First-principles data

Cl₇MoRe [P1, #1]
functional: r2SCAN+U
calculated electronic band gap: 1.62 eV

AgAlTe₂ (silver aluminum telluride) [I4̄2d, #122]
functional: HSEsol
calculated E_g (direct): 2.09 eV
D_calc: 5.43 g/cc
energy relative to competing phases: -61 meV/atom
experiment: band gap 2.27 eV (chalcopyrite, direct)

ErPdGa [Pnma]
functional: PBE
D_calc: 9.76 g/cc
energy relative to competing phases: -52 meV/atom
DOS at the Fermi level: 0.55 per eV per atom

F₈NiV [Pc, #7], element: Li
functional: the filling of voids (a learned potential's choice of filling)
lithium atoms accommodated per host formula unit: 1

KFeS₂ (potassium dithioferrate) [P2₁/c, #14]
functional: r2SCAN
ΔE_f: -1.03 eV/atom

Ag₅Cl₂PS₄ [Amm2, #38]
functional: r2SCAN
ΔE_f: -0.40 eV/atom

VMn6Ir6 [Cmmm]
functional: r2SCAN
ΔE_f: -0.41 eV/atom

ZrTe [P-6m2]
functional: r2SCAN
shear modulus μ: 58.8 GPa
Young's modulus: 147 GPa

MnO₄ScTi [C2/c, #15], transition: Néel
functional: r2SCAN+U fit to orders
Weiss constant from a fit to ordered spin states: -51 K

O₆Sr₂TiV [P4/mmm, #123]
functional: r2SCAN
D_calc: 5.29 g/cc
energy relative to competing phases: 8 meV/atom
DOS at the Fermi level: 0.18 per eV per atom

CoLa [R3̄m, #166]
functional: r2SCAN with spin-orbit coupling in second variation
orbital moment m_L of the most magnetic atom calculated with r²SCAN: 0.061 Bohr magnetons

MgN₂Zn₂ [P3̄m1, #164]
functional: r2SCAN+rVV10
net spin moment: 0.00 μB per atom

PSeZr [P4/nmm, #129]
functional: r2SCAN
cell volume per atom: 20.4 A^3/atom

GaGe₂LiSr₂ [Fmmm, #69]
functional: r2SCAN
cell volume per atom: 25.3 A^3/atom

Mo₂O₄Sr [P2/c, #13]
functional: r2SCAN+U
net spin moment: 0.00 μB per atom

FeAl3O6 [Pna21]
functional: r2SCAN+U
maximum local moment m_max: 3.89 Bohr magnetons
magnetization: 0.00 T
energy of the lowest non-ferromagnetic order relative to the ferromagnetic state: -4 meV per magnetic atom

BLi₆N₃ [R3̄c, #167]
functional: PBE
net spin moment: 0.00 μB per atom

F₆H₂NaO₆P₃ [C2/c, #15]
functional: PBE0
cell volume per atom: 19.1 A^3/atom

AgLiSrTe₂ [P3m1, #156]
functional: DD-r2SCANH with spin-orbit coupling
calculated electronic band gap: 2.51 eV

CaF₆Hf [Cmcm, #63]
functional: HSE06
net spin moment: 0.00 μB per atom

rosiaite-type strontium metaantimonate
functional: PBE
D_calc: 5.23 g/cc
energy relative to competing phases: -131 meV/atom
E_coh per atom: 4.72 eV/atom

rhombohedral lanthanum tungsten nitride
functional: PBE
calculated electronic band gap: 1.19 eV
experiment: band gap 1.2 eV (powder)

SrCd2As2 [P-3m1]
functional: r2SCAN
D_calc: 5.93 g/cc
energy relative to competing phases: -92 meV/atom
E_coh per atom: 2.72 eV/atom

HgPt₂Sm₂ [P4/mbm, #127]
functional: r2SCAN
ΔE_f: -1.10 eV/atom